Calculated properties

Compound  Symmetry  Case  Functional  Calculated bandgap [eV]  measured
rhombohedral BaPdZn$_2$  R$\bar{3}$m  -  WC  0.00  -
monoclinic W$_2$VC$_2$Si  Cm  -  HSE  0.00  -
tetragonal CdGeN$_2$  I$\bar{4}$2d  -  PBEsol+D3(BJ)  0.86  -
orthorhombic CaZn$_4$SeTe$_4$  Imm2  -  r²SCAN  1.56  -
hexagonal MgCN$_2$  P6$_3$/mmc  uniaxial [1$\bar{1}$00] strain of -3.6%  GLLB-SC  5.92  -
rhombohedral NaH$_3$N$_3$C$_3$O$_3$Cl  R3m  -2.25% (0001) biaxial strain, out-of-plane dimension fixed  HISS  7.35  -
rhombohedral CsClF$_6$  R$\bar{3}$  -  HSE  4.60  -
hexagonal AlZr$_3$  P6$_3$/mmc  -  SG4  0.00  AlZr3 (Pm-3m): band gap 0 eV (a metal, no gap)
orthorhombic Sr$_2$Au$_2$ZnSi$_5$  Amm2  uniaxial [100] strain of +0.5%  GGA-PBEsol  0.00  -
monoclinic InCl$_2$Br  C2/m  [010], [001] shear strain component = +3%  HISS  4.88  -
monoclinic LuBrI$_2$  P2$_1$/m  -  HSE06+D3(BJ)  3.33  -
Ga2Al3Bi5  I-4m2  on the lattice of Ga2Al3Sb5  HSE  0.24  -
monoclinic Sr$_2$MgB$_2$O$_6$  C2/m  -  DD-r2SCANH  8.47  optical gap 7.21 eV (single crystal, UV cut-off edge in transmission)
tetragonal BaMgSe$_2$  P4/mmm  -  r²SCAN  0.93  -
monoclinic ordered HgGeP₁.₅Sb₀.₅  C2  on the lattice of Hg2Ge2P3As  HSE  0.60  -
monoclinic YInSe$_3$  P2$_1$/m  -  HSE  2.22  -
CuAu-ordered GaAlN2  P-4m2  +2.25% shear strain between [100] and [001]  GLLB-SC  4.48  -
trigonal H$_2$P$_2$ZrO$_6$  P$\bar{3}$  -  r2SCAN+D3(BJ)  5.05  -
C4F12P2  P-1  at 0.5 GPa  HSE06+D3(BJ)  5.16  -
trigonal Li$_2$HfN$_2$  P$\bar{3}$m1  -  WC  1.81  -
trigonal ZrW$_2$Mo$_2$C$_5$  P3m1  using the TaW$_2$Mo$_2$C$_5$ cell parameters  HSE  0.00  -
monoclinic TiAl$_5$  C2/m  using the NiAl$_5$ cell parameters  mBEEF  0.00  -
MgZn2S2Se  Imm2  -  HSE  3.24  -
cubic RbTaO$_3$  Pm$\bar{3}$m  -  r2SCAN50  6.59  -